Computed values

1. GaCe3C(100) surface in No. 221: DFT-r2SCAN γ_surf 0.83 J m-2
2. CO in Pnma, (210) surface: r²SCAN+rVV10 ionization energy 9.09 eV
3. Ni12CuCa7O32 in No. 8: r²SCAN+U elastic shear modulus 60 GPa, elastic modulus (E) 157 GPa
4. HgTiB2O6 in No. 148, neutral O vacancy (V_{O}), in the oxygen-rich limit: DFT-r2SCAN energy of formation 4.30 eV
5. V in Pm-3n: DFT-r2SCAN maximum local moment m_max 0.53 μB, μ_0M_s 0.00 T, Fermi-level spin polarization magnitude 0.00 %, ferromagnetic stabilization energy relative to the lowest competing magnetic order -4 meV per magnetic atom
6. PbDy4Te3 in Cmmm: r²SCAN+rVV10 E_f -1.39 eV per atom
7. Mg5ZnO6 in C2/m: DFT-HSE06 theoretical energy gap 5.55 eV
8. Zn31SnO16Se16 in C2: r²SCANh E_f -1.15 eV per atom
9. Sc5SbSe5 in No. 12: DFT-r2SCAN E_f -1.76 eV per atom
10. Hf2Ir3Si4 in Cmce: DFT-r2SCAN elongation of the equilibrium crystal habit 1.03, ECS flatness 1.04, surface area fraction of the dominant form on the equilibrium crystal shape 33 %, Wulff-averaged surface energy 1.892 J m-2, nanoparticle formation energy (size 5 nm) -0.691 eV per atom, Wulff shape sphericity Ψ 0.95
11. NdSI (neodymium sulfide iodide) in No. 166: r²SCAN+rVV10 bulk elastic modulus 25 GPa
12. Hf2NbMn8Al in P3m1, (11-21) surface: DFT-r2SCAN γ_surf 2.07 J m-2
13. Ca2ZnN2 in I4/mmm: HSEsol net magnetization 0.00 Bohr magnetons per atom
14. Ca2Sn3O8 in C2/m: DFT-HSE06 atomic volume 13.8 Å³ per atom
15. ordered Ge0.125Si0.875 in No. 215, temperature: 300: DFT-HSE06 κL along c at 300 K (HSE06, phonon BTE) 70.88 W m⁻¹ K⁻¹
16. hematite (iron(III) oxide), (0001)-oriented surface, on: anion: r²SCAN+U ΔE_H* (anion site) -0.86 eV
17. NiSnB2O6(10-14) surface in No. 148: DFT-r2SCAN γ_surf 1.04 J m-2
18. Ta16Al7ScO48 in No. 69: DFT-HSE06 theoretical energy gap 1.11 eV
19. Nb2Te(001) surface in No. 12: DFT-r2SCAN r²SCAN adsorption energy E_ads of molecularly adsorbed H2O -0.59 eV
20. Cd11MoAs24 in No. 3: r²SCAN+rVV10 net magnetization 0.00 Bohr magnetons per atom
21. Ca3Al2O6 (tricalcium aluminate) in No. 139: a hybrid's calculation of manganese's light (HSE06 ΔSCF on r²SCAN+U's structure, scaled to measurement) photon energy of Mn(II) emission 1.596 eV
22. AuCo14 in No. 136: DFT-r2SCAN bulk elastic modulus 201 GPa
23. FeGe2 in I4/mcm: r²SCAN, from the Fermi surface ⟨ωp⟩ 2.27 eV
24. ordered Mg0.8Hg0.2Se(001) surface in No. 119: r²SCAN+rVV10 γ_surf 0.30 J m-2